{"formula": "monoclinic TaSiC₂", "sg": "Cm", "case": "Ge_Si defect (site 1 of 2), 1 in 12", "xc": "r2SCAN+SOC", "average DOS within approximately ±0.4 eV of the Fermi level [states/eV per atom]": 0.306}
{"formula": "hexagonal Y₃RuAl₃Sn₂", "sg": "P-62m", "case": "(10-10)-oriented surface, 12.4 Å film", "xc": "GGA-PBEsol", "work function [eV]": 3.40}
{"formula": "Y2Pt4Al3Sn", "sg": "C222", "case": "Ir substituting for Pt (site 1 of 3), 1 in 12", "xc": "HSE06 hybrid DFT", "average DOS within approximately ±0.4 eV of the Fermi level [states/eV per atom]": 0.327}
{"formula": "monoclinic PdAu₂Al₆", "sg": "C2/m", "case": "v_Al[0] defect (next to 6 Al, 2 Au and 2 Pd), 45-atom cell", "xc": "rSCAN", "average DOS within approximately ±0.4 eV of the Fermi level [states/eV per atom]": 0.328}
{"formula": "trigonal Hf₃Zr₂S₆Se₄", "sg": "P3m1", "case": "v_Hf[0] defect (next to 6 Se), 45-atom cell", "xc": "DFT-LDA", "remark": "doubtful: the moment doesn't fit the electron count, so bands are partly filled on this k-mesh", "net μ_spin per cell [μ_B]": 1.017, "largest local magnetic moment (spin contribution) [μ_B]": 0.153}
{"formula": "monoclinic Lu₂Zr₂O₇", "sg": "C2/m", "xc": "EV93", "effective mass of electrons [m_0]": 0.66}
{"formula": "trigonal InGaSSe", "sg": "P3m1", "case": "sheet, 4 layers", "xc": "DFT-LDA", "remark": "doubtful", "electron affinity χ [eV]": 5.16}
{"formula": "trigonal Zr₃TaNb₂N₆", "sg": "P3m1", "xc": "mTASK", "average DOS within approximately ±0.4 eV of the Fermi level [states/eV per atom]": 0.292}
{"formula": "GeSbTe₃", "case": "sheet", "xc": "HISS", "average DOS within approximately ±0.4 eV of the Fermi level [states/eV per atom]": 0.399}
{"formula": "orthorhombic yttrium(III) sulfide", "sg": "Pnma", "case": "(010)-oriented surface, 7.7 Å film", "xc": "r2SCAN meta-GGA", "E_surf [J m-2]": 0.83}
{"formula": "triclinic Hf₈C₃N₃", "sg": "P-1", "case": "v_Hf[0] defect (site 2 of 5), 28-atom cell, from the pure elements", "xc": "DFT-LDA", "remark": "doubtful: it includes the strain energy of another functional's geometry", "formation energy [eV]": 3.99}
{"formula": "trigonal PtNi₂Cu₃", "sg": "P3m1", "xc": "EAM (force field)", "c44 [GPa]": 47.69, "polycrystalline Poisson's ratio ν (Hill average)": 0.337, "vL (polycrystal) [km/s]": 4.321, "polycrystalline transverse sound velocity [km/s]": 2.140, "ΘD (elastic) [K]": 312.9}
{"formula": "cubic MgCu₆O₈", "sg": "Fm-3m", "case": "Mgᵢ[0] defect, 30-atom cell", "xc": "HISS", "average DOS within approximately ±0.4 eV of the Fermi level [states/eV per atom]": 0.289}
{"formula": "TiTa2W2Mo4", "sg": "C2/m", "xc": "PET-MAD-S 1.6 (machine-learned potential)", "VRH shear modulus G [GPa]": 84.10, "Young's modulus E in the Hill approximation [GPa]": 218.8, "polycrystalline Poisson's ratio ν (Hill average)": 0.301, "vL (polycrystal) [km/s]": 4.740, "polycrystalline transverse sound velocity [km/s]": 2.531, "ΘD (elastic) [K]": 331.9}
{"formula": "cotunnite hafnia", "sg": "Pnma", "case": "(010)-oriented surface, 9.9 Å film", "expt.": "HfO2 (phase not stated): electron affinity 2.7 eV", "xc": "r2SCAN meta-GGA", "electron affinity χ [eV]": 3.35}
{"formula": "orthorhombic Ru₆Al₅P", "sg": "Immm", "case": "(001)-oriented surface, 18.8 Å film", "xc": "HSE06 hybrid DFT", "remark": "doubtful: it includes the strain energy of another functional's geometry", "E_surf [J m-2]": 2.58}
{"formula": "chalcopyrite cadmium tin phosphide", "sg": "I-42d", "case": "Na_Cd defect, 1 in 10", "xc": "DFT-LDA", "remark": "doubtful: it includes the strain energy of another functional's geometry", "ΔE_sub [eV]": 0.80}
{"formula": "antiperovskite Sr₃SnO", "xc": "optPBE-vdW", "E_form [eV per atom]": -1.66}
{"formula": "Mg2Rh3In", "sg": "P4/mmm", "case": "(110) surface, 6.6 Å film", "xc": "SCAN+rVV10", "average DOS within approximately ±0.2 eV of the Fermi level [states/eV per atom]": 0.678}
{"formula": "wurtzite cadmium sulphide", "sg": "P6₃mc", "expt.": "volume 25.12 Å³/atom (diffraction)", "xc": "GGA-PBEsol", "V/N [A^3/atom]": 24.6}
{"formula": "trigonal SrMoF₆", "sg": "P312", "case": "Fᵢ[0] defect, 24-atom cell, from the pure elements", "xc": "r2SCAN+D3(BJ)-ATM", "formation energy [eV]": -2.98}
{"formula": "PtPdNi₂", "case": "(11-20) film, about 8 Å thick", "xc": "PBEsol+DMFT", "largest long-lived d-shell local moment in the paramagnetic state [μ_B]": 0.784, "maximum instantaneous local moment of a d shell [μ_B]": 1.051, "quasiparticle mass renormalization": 2.538}
{"formula": "monoclinic ZrPtSe₄", "sg": "C2/m", "xc": "HSEsol", "remark": "doubtful", "effective mass of electrons [m_0]": 0.55}
{"formula": "NiAs-type TiSe", "sg": "P63/mmc", "case": "W substituting for Ti, 1 in 18", "xc": "SOGGA11", "ΔE_sub [eV]": 2.98}
{"formula": "triclinic NbV₃O₁₀", "sg": "P1", "xc": "AM05", "remark": "doubtful: it includes the strain energy of another functional's geometry", "E_form [eV per atom]": -2.51}
{"formula": "tetragonal HfSnO₄", "sg": "I-4m2", "case": "In_Hf defect, 1 in 5", "xc": "DD-r2SCANH", "computed E_gap (HOMO-LUMO) [eV]": 0.000, "net μ_spin per cell [μ_B]": 1, "largest local magnetic moment (spin contribution) [μ_B]": 0.314}
{"formula": "hexagonal YPtP", "sg": "P-6m2", "case": "(11-20)-oriented surface, 12.2 Å film", "xc": "DFT-LDA", "computed Eg [eV]": 0.00}
{"formula": "orthorhombic LaNiGe₂", "sg": "Pnma", "xc": "PET-OMat-S (machine-learned potential)", "V/N [A^3/atom]": 19.7}
{"formula": "trigonal Hf₂TiS₂Se₄", "sg": "P-3m1", "case": "Nb_Hf defect, 1 in 8", "xc": "DFT-LDA", "remark": "doubtful: it includes the strain energy of another functional's geometry", "ΔE_sub [eV]": 1.53}
{"formula": "Na2CdSnCl6", "sg": "R3", "case": "neutral Cd-on-Na antisite (site 2 of 2), 30-atom cell, from the pure elements", "xc": "r2SCAN meta-GGA", "formation energy [eV]": 3.36}
{"formula": "Pt3Al", "sg": "I4/mcm", "case": "Ni substituting for Al, 12.5% Ni", "xc": "AM05+SOC", "average DOS within approximately ±0.4 eV of the Fermi level [states/eV per atom]": 0.803}
{"formula": "tetragonal Zr₂AgIn", "sg": "P4/mmm", "case": "Oᵢ[0] defect, 32-atom cell, from the pure elements", "xc": "HSE06 hybrid DFT", "remark": "doubtful: it includes the strain energy of another functional's geometry", "formation energy [eV]": -3.50}